| Crystal | Space group | Case | Theory | Remark | Result | measured |
|---|---|---|---|---|---|---|
| C₁₂H₁₀P₂Te₂ | P1 | - | rVV10 | - | distance from tellurium to the furthest atom in its first coordination sphere 2.145 Å | - |
| La₂NiCuSi₄ | Amm2 | +1.2% biaxial strain in the (001) plane | PBEsol+DMFT | - | calculated band-gap energy 0.00 eV | - |
| CaZrO3 | R-3c | - | N12 | without LO-TO splitting | highest phonon wavenumber at q = 0 (without LO–TO splitting) 788 1/cm | - |
| Pb₂CdS₃ | Immm | - | r²SCAN | doubtful | CBM effective mass 0.21 m₀ | - |
| Fe₃PtSi₄ | R3 | - | GGA-PBEsol | - | atomic volume 11.6 Å3/atom | - |
| RuFeP₂ | P2₁/m | - | PET-OMat-S (machine-learned potential) | - | atomic volume 12.5 Å3/atom | - |
| RbTaF₆ | R-3m | - | HSE | - | ΔHf -3.35 eV per atom | - |
| TiVIr₆ | P-6m2 | at 20 GPa | r²SCAN | - | a 5.348 Å; c-axis lattice parameter 4.299 Å; density 19.53 g/cc; mean distance to the closest neighbouring atom 2.644 Å; shortest bond length from V to its first coordination sphere 2.640 Å; distance from vanadium to the furthest atom in its first coordination sphere 2.674 Å | - |
| CaFeRhP₂ | I-4m2 | - | MACE-MPA-0 (machine-learned potential) | - | second-order elastic constant C44 54.18 GPa; polycrystalline Poisson's ratio ν (Hill average) 0.185; vL (polycrystal) 5.065 km s⁻¹; transverse elastic wave velocity in the polycrystal 3.150 km s⁻¹; Debye temperature derived from elastic moduli 417.8 K | - |
| HgMoO₄ | P2/c | - | r²SCAN | - | CBM effective mass 0.92 m₀ | - |
| Ruddlesden-Popper Ba₂SnO₄ | I4/mmm | at 3 GPa | AM05 | - | calculated smallest valence-to-conduction band gap at the same k-point 3.298 eV | - |
| D022 Mn₃Ga | - | at 4 GPa | GGA-PBEsol | - | net magnetization 1.13 Bohr magnetons per atom | Mn3Ga (D022, I4/mmm) at ambient pressure: saturation moment per atom = 0.26 μB |
| YRh₆Ge₄ | P-6m2 | - | SevenNet-0 (machine-learned potential) | - | ΔHf -0.77 eV per atom | - |
| PtRe₂Se₂Te₄ | P-6m2 | - | r²SCAN | doubtful: it includes the strain energy of another functional's geometry | ΔHf 0.11 eV per atom | - |
| TlVF₆ | R-3 | - | SevenNet-0 (machine-learned potential) | doubtful: it relaxed to a cell whose proportions differ from the given one's by over 8% | atomic volume 20.5 Å3/atom | - |
| A15 Mo3Pt | Pm-3n | - | PBEsol+DMFT | - | max. long-lived d moment (PM state) 0.136 Bohr magnetons; largest unscreened (instantaneous) d-shell local moment 1.781 Bohr magnetons; quasiparticle mass renormalization 1.125 | - |
| TiSiO₄ | Cmmm | - | GW (G0W0 from HSE06) | - | calculated smallest valence-to-conduction band gap at the same k-point 3.299 eV | - |
| CoIn₂ | P6₂22 | at 7.5 GPa | HLE17 | - | average DOS within approximately ±0.4 eV of the Fermi level 0.735 states/eV per atom | - |
| V₉Nb₂ | C2/m | at 9 GPa | vdW-DF3-opt2 | - | average DOS within approximately ±0.4 eV of the Fermi level 1.533 states/eV per atom | - |
| YbPd₂Pt | P4/mmm | - | LDA+SOC | - | Fermi velocity averaged over the Fermi surface 0.656 10⁵ m/s | - |
| PtMoO4 | P2/c | on the lattice of NiMoO4 | DFT-LDA | - | average DOS within approximately ±0.4 eV of the Fermi level 0.271 states/eV per atom | - |
| TiN | P-6m2 | - | r²SCAN+SOC | - | calculated band-gap energy 0.00 eV | TiN (phase not stated): band gap = 0 eV (metallic, no gap) |
| ordered MoS₀.₂₅Se₀.₇₅Te | Cm | +3.6% shear strain between [010] and [100] | r²SCAN+rVV10 | - | mean distance to the closest neighbouring atom 2.563 Å; shortest bond length from Te to its first coordination sphere 2.700 Å; distance from tellurium to the furthest atom in its first coordination sphere 2.735 Å | - |
| BaMg₂P₂O₈ | P-3 | -3% biaxial strain in the (0001) plane | HSE | - | out-of-plane strain ε⊥ for the (0001) orientation 3.105 % | - |
| InSeO3F | P-1 | - | HLE16 | - | calculated smallest valence-to-conduction band gap at the same k-point 4.345 eV | - |
| ordered CuGa₀.₅Al₀.₅O₂ | P-3m1 | +1.6% biaxial strain in the (0001) plane | PET-MAD-S 1.6 (machine-learned potential) | - | atomic volume 10.7 Å3/atom | - |
| YPo | P6₃/mmc | - | rev-vdW-DF2 | - | second-order elastic constant C33 89.33 GPa; second-order elastic constant C44 30.50 GPa; polycrystalline Poisson's ratio ν (Hill average) 0.310; vL (polycrystal) 3.332 km s⁻¹; transverse elastic wave velocity in the polycrystal 1.747 km s⁻¹; Debye temperature derived from elastic moduli 183.8 K | - |
| TaMnNi5Rh | Pmmm | +1.6% uniaxial strain along [010] | vdW-DF-C09 | - | net magnetization 0.52 Bohr magnetons per atom | - |
| P₄S₉ | P2₁/c | +1% uniaxial strain along [100] | rVV10 | - | calculated band-gap energy 2.22 eV | - |
| TaV₂Ge₂ | P4/mbm | -1% uniaxial strain along [100] | GGA-PBEsol | - | atomic volume 14.5 Å3/atom | - |
| Hf₂TiNiSi₄ | Pmm2 | - | DFT-LDA | - | average DOS within approximately ±0.2 eV of the Fermi level 0.471 states/eV per atom | - |
| C16H28CuN2O2 | C2/c | -2.25% biaxial strain in the (100) plane | r²SCAN+D3(BJ) | - | atomic volume 8.4 Å3/atom | unstrained C16H28CuN2O2 (C2/c): volume = 9.14 Å³/atom (173 K, diffraction) |